First-principles data

## MnNi5 in Cmmm, orthorhombic
DFT (r2SCAN) results
density: 8.800 g/cm³
mean distance to the nearest neighbour: 2.464 Å
lattice constant a: 3.524 Å
lattice constant b: 10.58 Å
lattice constant c: 3.527 Å
mean distance from the Ni site to its 12 nearest neighbours: 2.491 Å

## BeMgCd2TeSe3 in Cm, monoclinic
DFT (r2SCAN) results
density: 4.893 g/cm³
mean distance to the nearest neighbour: 2.437 Å
lattice constant a: 8.473 Å
lattice constant b: 8.388 Å
lattice constant c: 5.946 Å
β of the conventional cell: 90.70 °

## In2Te in R-3m, rhombohedral
DFT (r2SCAN) results
density: 6.328 g/cm³
mean distance to the nearest neighbour: 3.111 Å
lattice constant a: 4.319 Å
lattice constant c: 34.81 Å
mean distance from the Te site to its 6 nearest neighbours: 3.128 Å
experimental value: In2Te (phase not stated): density 6.47 g/cm³

## W3VGeSi7 in P4mm, tetragonal
DFT (PBEsol) results
density: 9.035 g/cm³
mean distance to the nearest neighbour: 2.581 Å
lattice constant a: 3.192 Å
lattice constant c: 15.72 Å
mean distance from the V site to its 10 nearest neighbours: 2.593 Å

## B3GaN4 in P3m1, trigonal
DFT (r2SCAN) results
density: 4.575 g/cm³
mean distance to the nearest neighbour: 1.583 Å
lattice constant a: 2.707 Å
lattice constant c: 9.049 Å
mean distance from the N site to its first shell of neighbours: 1.623 Å

## Li2ThGeSe2S2 in P2/m, monoclinic
hybrid DFT (HSE06) results
density: 5.043 g/cm³
mean distance to the nearest neighbour: 2.732 Å
lattice constant a: 6.634 Å
lattice constant b: 4.089 Å
lattice constant c: 6.940 Å
β of the conventional cell: 109.0 °

## In2Al2N3As in P-4m2, tetragonal
DFT (r2SCAN) results
density: 5.415 g/cm³
mean distance to the nearest neighbour: 2.097 Å
lattice constant a: 3.198 Å
lattice constant c: 12.01 Å
mean distance from the N site to its 4 nearest neighbours: 1.990 Å

## Nb3Ru in Immm, orthorhombic
DFT (r2SCAN) results
density: 9.396 g/cm³
mean distance to the nearest neighbour: 2.778 Å
lattice constant a: 3.220 Å
lattice constant b: 4.542 Å
lattice constant c: 9.178 Å
shortest distance from Ru to another atom: 2.776 Å

## Cs2TaOBr3Cl2 in Fmm2, orthorhombic
DFT (r2SCAN) results
density: 4.285 g/cm³
mean distance to the nearest neighbour: 2.624 Å
lattice constant a: 10.30 Å
lattice constant b: 10.46 Å
lattice constant c: 11.13 Å
mean distance from Cl to its nearest neighbour: 2.405 Å

## ordered Mg0.75Cd0.25O in P4/nmm, tetragonal
DFT (r2SCAN) results
density: 4.921 g/cm³
mean distance to the nearest neighbour: 2.085 Å
lattice constant a: 3.105 Å
lattice constant c: 17.45 Å
mean distance from the Cd site to its 6 nearest neighbours: 2.243 Å

## HfZr3S3Se5 in P3m1, trigonal
rVV10 results
density: 5.253 g/cm³
mean distance to the nearest neighbour: 2.651 Å
lattice constant a: 3.769 Å
lattice constant c: 24.24 Å
mean distance from the Zr site to its 6 nearest neighbours: 2.676 Å

## MoGeAs in P3212, trigonal
DFT (r2SCAN) results
density: 8.615 g/cm³
mean distance to the nearest neighbour: 2.702 Å
lattice constant a: 4.835 Å
lattice constant c: 6.955 Å
mean distance from the As site to its 10 nearest neighbours: 2.757 Å

## In2Ga2SeS3 in Pm, monoclinic
DFT (r2SCAN) results
density: 3.849 g/cm³
mean distance to the nearest neighbour: 2.416 Å
lattice constant a: 6.925 Å
lattice constant b: 3.735 Å
lattice constant c: 9.623 Å
β of the conventional cell: 109.4 °

## Zr2AlN in R-3m, rhombohedral
DFT (PBEsol) results
density: 5.760 g/cm³
mean distance to the nearest neighbour: 2.431 Å
lattice constant a: 3.211 Å
lattice constant c: 21.64 Å
mean distance from the Zr site to its 3 nearest neighbours: 2.246 Å

## LaZr3N4 in Pm-3m
DFT (r2SCAN) results
density: 7.143 g/cm³
mean distance to the nearest neighbour: 2.388 Å
lattice constant a: 4.776 Å
mean distance from the La site to its 6 nearest neighbours: 2.388 Å

## Pd3AuZn4 in P4/mmm, tetragonal
DFT (r2SCAN) results
density: 11.24 g/cm³
mean distance to the nearest neighbour: 2.651 Å
lattice constant a: 2.916 Å
lattice constant c: 13.52 Å
mean distance from the Pd site to its 12 nearest neighbours: 2.729 Å

## Ru5Al2 in R-3m
DFT (PBEsol) results
density: 9.731 g/cm³
mean distance to the nearest neighbour: 2.564 Å
lattice constant a: 4.197 Å
lattice constant c: 18.77 Å
mean distance from the Ru site to its first shell of neighbours: 2.733 Å

## YHfNi4Ga2 in P-6m2, hexagonal
DFT (r2SCAN) results
density: 8.800 g/cm³
mean distance to the nearest neighbour: 2.505 Å
lattice constant a: 4.074 Å
lattice constant c: 8.423 Å
mean distance from the Hf site to its 14 nearest neighbours: 2.850 Å

## MgCu5 in P6/mmm, hexagonal
DFT (r2SCAN) results
density: 6.977 g/cm³
mean distance to the nearest neighbour: 2.487 Å
lattice constant a: 4.817 Å
lattice constant c: 4.051 Å
mean distance from the Mg site to its 6 nearest neighbours: 2.781 Å

## SnS2 in Fd-3m, cubic, -2.4% uniaxial strain along [001]
hybrid DFT (HSE06) results
density: 4.325 g/cm³
mean distance to the nearest neighbour: 2.543 Å
shortest distance from Sn to its first shell of neighbours: 2.543 Å
longest distance from Sn to its first shell of neighbours: 2.574 Å
mean transverse strain: 0.794 %
experimental value: unstrained SnS2 (P-3m1): density 4.5 g/cm³ (288 to 298 K)

## Na3Hg2In3Te8 in P-4
DFT (r2SCAN) results
density: 5.063 g/cm³
mean distance to the nearest neighbour: 2.859 Å
lattice constant a: 6.937 Å
lattice constant c: 12.51 Å
mean distance from the Na site to its 4 nearest neighbours: 3.036 Å

## ordered Cd0.5Zn0.5O in P-4m2, tetragonal
DFT (PBEsol) results
density: 6.268 g/cm³
mean distance to the nearest neighbour: 2.036 Å
lattice constant a: 3.366 Å
lattice constant c: 4.905 Å
mean distance from the Cd site to its 4 nearest neighbours: 2.189 Å

## Ga2TaAsO8 in Cmmm, orthorhombic
DFT (r2SCAN) results
density: 7.111 g/cm³
mean distance to the nearest neighbour: 1.888 Å
lattice constant a: 6.301 Å
lattice constant b: 6.522 Å
lattice constant c: 5.947 Å
mean distance from the As site to its 6 nearest neighbours: 1.851 Å

## Au3TaSe4 in P-43m, cubic
DFT (r2SCAN) results
remark: doubtful: two programs disagree under PBEsol
density: 8.040 g/cm³

## Ca3GeO in Imma, orthorhombic
DFT (r2SCAN) results
density: 3.326 g/cm³
mean distance to the nearest neighbour: 2.507 Å
lattice constant a: 6.647 Å
lattice constant b: 9.404 Å
lattice constant c: 6.672 Å
mean distance from the Ca site to its 2 nearest neighbours: 2.363 Å
experimental value: a = 6.676, b = 9.441, c = 6.676 Å (single crystal, 100 K, single-crystal XRD, on the paper's own axes)

## RbLaS2 in R3m, rhombohedral
DFT (r2SCAN) results
density: 3.857 g/cm³
mean distance to the nearest neighbour: 3.031 Å
lattice constant a: 4.286 Å
lattice constant c: 23.43 Å
mean distance from the Rb site to its 6 nearest neighbours: 3.418 Å

## Sr3N2 in P-3m1
DFT (r2SCAN) results
density: 3.819 g/cm³
mean distance to the nearest neighbour: 2.560 Å
lattice constant a: 3.898 Å
lattice constant c: 9.615 Å
mean distance from the Sr site to its first shell of neighbours: 2.657 Å

## TiGa3N4 in Pm-3m, cubic
DFT (r2SCAN) results
density: 6.713 g/cm³
mean distance to the nearest neighbour: 2.131 Å
lattice constant a: 4.262 Å
mean distance from Ga to its 6 nearest neighbours: 2.131 Å
mean distance from Ti to its 6 nearest neighbours: 2.131 Å

## LaYPt2B2N2 in P4mm, tetragonal
DFT (r2SCAN) results
density: 10.03 g/cm³
mean distance to the nearest neighbour: 1.887 Å
lattice constant a: 3.784 Å
lattice constant c: 7.723 Å
mean distance from the Pt site to its 4 nearest neighbours: 2.292 Å

## HfS2 in Fd-3m, cubic
DFT (r2SCAN) results
density: 5.850 g/cm³
mean distance to the nearest neighbour: 2.543 Å
lattice constant a: 10.33 Å
mean distance from the Hf site to its 6 nearest neighbours: 2.543 Å
experimental value: HfS2 (P-3m1): density 6.03 g/cm³

## ordered CaSe0.25Te0.75 in R3m, rhombohedral
DFT (r2SCAN) results
density: 3.083 g/cm³
mean distance to the nearest neighbour: 2.974 Å
lattice constant a: 4.895 Å
lattice constant c: 48.44 Å
mean distance from the Ca site to its 4 nearest neighbours: 3.010 Å

## Sc2InGaN4 in Cmmm, orthorhombic
DFT (r2SCAN) results
density: 6.053 g/cm³
mean distance to the nearest neighbour: 2.201 Å
lattice constant a: 6.336 Å
lattice constant b: 9.087 Å
lattice constant c: 3.150 Å
mean distance from the Ga site to its 6 nearest neighbours: 2.181 Å